compound; space group; system; theory; remark; result; experiment
Li2BaO2; I4/mcm, tetragonal; -; DFT-r2SCAN; -; atomic volume 13.9 A^3/atom; -
ZnSbO2Br; P4mm, tetragonal; (100) facet; band alignment in G0W0 (on r2SCAN's bands); -; "E_vac − E_VBM at the G0W0 level 7.85 eV; G0W0 electron affinity of the most stable surface 4.36 eV"; -
Be2SiO4; R-3, rhombohedral; -; DFT-PBEsol; -; calculated smallest direct gap 5.88 eV; band gap = 8.5 eV (single crystal, 300 K, estimate from VUV reflection and luminescence excitation spectra)
ScGaO3; P63/mmc, hexagonal; -; DFT-r2SCAN; -; total magnetic moment per atom 0.00 μB per atom; -
defect chalcopyrite ZnAl2Te4; -; -; DFT-HSE06; -; calculated band gap E_g 2.52 eV; -
Si: silicon with 1 B and 2 P added, and 2 Si removed, in charge state +1, structure 0ffbd4; -; -; our DFT code (PBEsol); -; E_rel (start = 0) -0.05 eV; -
CaSnO3; R-3, rhombohedral; (0001) facet, against: InP; band alignment (HSE06, as a correction to r2SCAN+rVV10); -; "ΔE_c relative to InP (HSE06) 3.88 eV; E_v(InP) − E_v at the HSE06 level -0.45 eV; lowest carrier injection barrier from InP calculated with the HSE06 hybrid functional -0.45 eV"; -
diamond (C), doped with 10^19 cm⁻³ B, grown at 1700 °C; -; -; VASP (PBEsol); an upper limit; log10 of the compensating charge density in e/cm³ 12; -
CaPd5; P4/mmm, tetragonal; interstitial hydrogen (H(i)); DFT-r2SCAN; -; "binding energy of an extra hydrogen atom to the host lattice 0.54 eV; ΔV on adding one H atom 2.2 Å3; change in the cell's net magnetic moment due to a single hydrogen interstitial 0.05 μB"; -
Cs2PdF6; Fm-3m, cubic; -; DFT-r2SCAN; -; heat of formation -2.37 eV atom⁻¹; -
LaRuB2; Pnma; -; DFT-PBE; -; atomic volume 13.7 A^3/atom; -
400 °C-annealed InAs with a GaAs content of 47% and zinc doping of 10^19.3 cm⁻³ (growth conditions: 500 °C, anion share 0.2, 10^−1 bar hydrogen); -; -; VASP (PBEsol); -; "log10 of the free hole concentration p in cm⁻³ 19.30; acceptor transition level relative to the VBM 0.0181 eV; supersaturation in energy terms -0.211 eV"; -
cubic Laves phase YRh2; -; -; DFT-PBE; -; "volumetric mass density 9.11 g/cc; ΔE vs. competing phases -84 meV atom⁻¹; atomization energy per atom 5.95 eV atom⁻¹; density of states at the Fermi level 0.51 per eV per atom"; -
Na2SrGeO4; P-421c, tetragonal; -; DFT-r2SCAN; -; total magnetic moment per atom 0.00 μB per atom; -
Lu3InSe5; P21/m, monoclinic; (001) facet; r2SCAN+rVV10; -; ionization energy 4.83 eV; -
AlAsO3; R-3; -; r2SCAN+rVV10; -; heat of formation -2.34 eV atom⁻¹; -
BiBr3; C2/m, monoclinic; -; r2SCAN+D4; -; heat of formation -0.83 eV atom⁻¹; BiBr3 (P21/c): formation enthalpy = -0.7154 eV/atom (298 K)
FeN; F-43m; -; DFT-r2SCAN; -; "volumetric mass density 5.30 g/cc; ΔE vs. competing phases -106 meV atom⁻¹; atomization energy per atom 4.88 eV atom⁻¹"; -
CaMg2Cl6; R-3, rhombohedral; (0001) facet; r2SCAN+rVV10; -; E_surf 0.09 J m-2; -
Pb2LaO3I; Pmma; -; HSE06+D3; -; "calculated smallest direct gap 3.62 eV; volumetric mass density 8.15 g/cc; ΔE vs. competing phases 23 meV atom⁻¹"; -
Hg point defect in the GaN host; -; -; HSE06 multiphonon capture (equal parabolas, linear coupling) plus radiative capture; -; log₁₀ of the hole capture coefficient C_p -10.6 cm³/s; -
Ge:Ga ([Ga] = 10^18 cm⁻³) grown at 900 °C; -; -; VASP (PBEsol with hybrid band edges); in holes, at the solubility limit; log10 of the doping limit in cm⁻³ 20.67; -
BaPbSi2O6; P21, monoclinic; (001) facet; r2SCAN+rVV10; -; E_surf 0.50 J m-2; -
Sr8Mn8O21; P2/m, monoclinic; neutral vacant oxygen site (VO); r2SCAN+U; -; ΔM_tot per vacancy 0.00 μB; -